Calculated properties

crystal & space group & system & theory & remark & result & expt. \\
\hline
CdHg2SeTe2 & P3m1 & (11-20) surface, 9.2 Å film & r2SCAN meta-GGA & - & IP 5.4 eV & - \\
I1 Tl1 & Cmcm & - & rev-vdW-DF2 & - & atomic volume 39 Å^3/atom & volume 38.86 Å³/atom (diffraction) \\
Co4 Ge1 Si5 Zr6 & Cm & - & DFT (PBE) & doubtful: it includes the strain energy of another functional's geometry & ΔH$_{f}$ -0.8 eV atom⁻¹ & - \\
ordered Al$_{0.75}$In$_{0.25}$P & P-43m & - & DFT (PBEsol) & - & ρ 3.076 g/cc; mean nearest-neighbor separation 2.395 Å; length of lattice vector a 5.567 Å; average bond length from Al to its 4 closest atoms 2.378 Å; average bond length from In to its 4 closest atoms 2.514 Å & - \\
Cd1 Pt1 Y1 & I4mm & - & DFT (PBEsol) & - & C13 81.64 GPa; C33 144.7 GPa; C44 30.93 GPa; Poisson's ratio (Hill) 0.351; aggregate compressional wave velocity V$_{P}$ 3.703 km s⁻¹; v$_{t}$ (polycrystal) 1.775 km s⁻¹ & - \\
wurtzite AlP & P63mc & Te substituting for P, 1 in 18 & DFT-LDA & doubtful: it includes the strain energy of another functional's geometry & ΔE$_{sub}$ 1.5 eV & - \\
Cd2ZnSeTe2 & Imm2 & (010) surface, 10.9 Å film & PBE0@PBE & - & electron affinity χ 3.3 eV & - \\
ordered PdGe$_{0.5}$Si$_{0.5}$ & P2$_{1}$ & - & DFT (PBEsol) & - & atomic volume 15 Å^3/atom & - \\
Cu1 O3 Os1 & R-3c & - & DFT (PBE) & - & atomic volume 11 Å^3/atom & - \\
S4 Sn1 Ti1 & C2/m & gallium dopant on a titanium site, 25% Ga doping & r2SCAN+rVV10 & doubtful & density of electronic states g(E) within roughly 0.4 eV on either side of the Fermi level 0.260 states/eV per atom & - \\
GeSb2Se2Te2 & R3m & sheet, 2 layers & r2SCAN meta-GGA & - & calculated minimum vertical band gap 0.293 eV & - \\
Br3 F3 Sc2 & R3 & nanosheet, layer count 3 & DFT-LDA & doubtful & IP 5.2 eV & - \\
C2 Nb1 Ti1 & P4/mmm & - & r2SCAN meta-GGA & - & atomic volume 11 Å^3/atom & - \\
Co9 Cu1 & Amm2 & (0 1 0)-oriented surface, 6.3 Å thick film & DFT (PBE) & - & mean nearest-neighbor separation 2.415 Å; geometric slab thickness excluding atomic radii 4.871 Å; shortest interatomic distance d$_{min}$ 2.401 Å & - \\
ordered In$_{0.5}$Al$_{0.5}$P & P3m1 & (11-20)-oriented surface, 6.0 Å thick film & r2SCAN meta-GGA & - & calculated band gap E$_{g}$ 1.5 eV & In0.5Al0.5P (zincblende random alloy, F-43m): smallest direct gap 2.6 eV (film, low-temperature optical absorption) \\
zircon-type YAsO$_{4}$ & I4$_{1}$/amd & - & MACE-MPA-0+D3(BJ) (machine-learned potential) & - & atomic volume 13 Å^3/atom & volume 12.40 Å³/atom (diffraction) \\
SnGeO4 & P-421m & (001) surface, 12.2 Å film & PBE+D3(BJ) & - & surface energy 2.4 J m⁻² & - \\
2H-TaS$_{2}$ & - & nanosheet, layer count 4 & rVV10 & - & cleavage energy E$_{cl}$ 0.5 J m⁻² & - \\
alpha-Sn & Fd-3m & (001) surface, 8.2 Å film, hydrogen-capped & DFT-LDA & - & electron affinity χ 4.1 eV & - \\
ordered Ta$_{0.75}$Nb$_{0.25}$P & C2 & - & HSEsol & doubtful: it includes the strain energy of another functional's geometry & enthalpy of mixing ΔH$_{mix}$ from the I41md end members NbP and TaP -1.475 meV/atom & - \\
B6 La1 & Pm-3m & (1 1 0)-oriented surface, 8.8 Å thick film & r2SCAN meta-GGA & - & work function 5.0 eV & work function 2.5 eV (single crystal, (110) face) \\
α-SnO & - & fluorine dopant on an oxygen site, on 1 of 16 sublattice sites & r2SCAN meta-GGA & doubtful: it includes the strain energy of another functional's geometry & ΔE$_{sub}$ 0.2 eV & - \\
Hf2 N2 Zr1 & R-3m & - & DFT-LDA & - & density of electronic states g(E) within roughly 0.4 eV on either side of the Fermi level 0.438 states/eV per atom & - \\
In2AgAu5O4 & Pm & - & SevenNet-0 (machine-learned potential) & - & ΔH$_{f}$ -0.3 eV atom⁻¹ & - \\
Ir1 Te2 & - & thin film exposing the (100) face, approximately 10 Å thick, with S on the outermost Te sites & DFT (PBEsol) & - & work function 5.3 eV & - \\
Pb1 S2 Ta1 & P6$_{3}$/mmc & (11-20)-oriented surface, 8.4 Å thick film & DFT (PBE) & - & work function 4.0 eV & - \\
MgO & Fm-3m & (110) surface, 18.0 Å film & HSEsol & - & IP 5.8 eV & MgO (Fm-3m): ionisation energy 6.7 eV (MIES) \\
D022 TiAl$_{3}$ & I4/mmm & - & revPBE & - & density of electronic states g(E) within roughly 0.4 eV on either side of the Fermi level 0.442 states/eV per atom & - \\
C2 Si1 Ta1 & P3m1 & indium dopant on a tantalum site (site 1 of 2), (0001) biaxial strain ε$_{∥}$ = +1.5% (ordered-cell indexing), 1 of 8 sublattice sites & DFT (PBEsol) & doubtful: it includes the strain energy of another functional's geometry & ΔE$_{sub}$ 2.0 eV & - \\
Hf1 O4 V1 & P2$_{1}$ & (1 0 0)-oriented surface, 14.4 Å thick film & DFT (PBEsol) & - & magnetic moment 0.2 μ_B/atom & - \\
Bi1 Br4 S4 Sb3 & Pm & - & PBE+D4 & doubtful: it includes the strain energy of another functional's geometry & ΔH$_{f}$ -0.7 eV atom⁻¹ & - \\
pyrite PtP$_{2}$ & - & neutral vacant phosphorus site, supercell size: 24 atoms & DFT (PBEsol) & - & mean radial displacement of the defect's first coordination shell (positive outward) -0.022 Å; displacement d$_{max}$ of the most displaced host atom 0.243 Å & - \\